Calculated properties

compound & space group & case & theory & result & observed \\
\hline
ferroelectric orthorhombic HfO2 & - & +1% uniaxial strain along [100] & optPBE-vdW & calculated minimum vertical band gap 4.564 eV & unstrained HfO2 (monoclinic, P21/c): smallest direct gap 5.61 eV (powder, 300 K, diffuse reflectance) \\
orthorhombic MoV2O8 & Cmm2, orthorhombic & -1% uniaxial strain along [001] & CAM-B3LYP & calculated minimum vertical band gap 5.622 eV & - \\
MgZn2SeTe2 & P3m1 & - & HSE06 hybrid DFT & calculated minimum vertical band gap 1.535 eV & - \\
monoclinic Cd4BeMgSe2Te4 & C2, monoclinic & +2% uniaxial strain along [010] & HSE06 hybrid DFT & calculated minimum vertical band gap 1.709 eV & - \\
trigonal CdAgLaSb2 & P3m1, trigonal & +1.5% shear strain between [11-20] and [1-100] & HSE06 hybrid DFT & calculated minimum vertical band gap 0.970 eV; energy relative to the unstrained structure 0.670 meV atom⁻¹; σ_shear 0.499 GPa & - \\
rhombohedral Al4SiGe3O14 & R-3m, rhombohedral & - & DFT-LDA & calculated minimum vertical band gap 2.770 eV & - \\
tetragonal CdMgNa2As2 & P-4m2, tetragonal & - & HSE06 hybrid DFT & calculated minimum vertical band gap 1.059 eV & - \\
orthorhombic AlIn3Sb3As & Pmm2, orthorhombic & - & HSE06 hybrid DFT & calculated minimum vertical band gap 0.532 eV; m_h* (harmonic average over directions) 0.086 mₑ; Voigt–Reuss–Hill shear modulus 26.85 GPa; Young's modulus (Voigt–Reuss–Hill average) 68.36 GPa; Voigt-Reuss-Hill Poisson ratio ν_VRH 0.273; Vickers hardness (empirical model) 4.055 GPa & - \\
Sr3V2O8 & R-3m & -3.6% biaxial strain in the (0001) plane, other dimensions held & DFT-LDA & calculated minimum vertical band gap 3.838 eV & unstrained Sr3V2O8 (R-3m): band gap 3.75 eV (powder, UV-vis diffuse reflectance) \\
CsHO & Cmc21 & on the lattice of FrHO & DD-r2SCANH & calculated minimum vertical band gap 7.294 eV & - \\
YSF & Pnma & - & TASK & calculated minimum vertical band gap 4.672 eV & - \\
cubic Cu3N & Pm-3m, cubic & +0.75% biaxial strain in the (001) plane & TASK & calculated minimum vertical band gap 0.987 eV & Cu3N (Pm-3m): smallest direct gap 1.79 eV (direct Tauc gap, N-rich film sputtered in pure N2 at 3.5 Pa, surface oxidised, transmission) \\
monoclinic Au2AgTeSe3I & Cm, monoclinic & - & TPSSh & calculated minimum vertical band gap 1.440 eV & - \\
Sc3AlN4 & Pm-3m & at 15 GPa & SOGGA11 & calculated minimum vertical band gap 0.448 eV & - \\
Au4Se4Br3Cl & P1 & - & HSE06 hybrid DFT & calculated minimum vertical band gap 1.327 eV & - \\
trigonal Ag2SrBaP2 & P-3m1, trigonal & -2.4% biaxial strain in the (0001) plane & M05-2X & calculated minimum vertical band gap 2.946 eV & - \\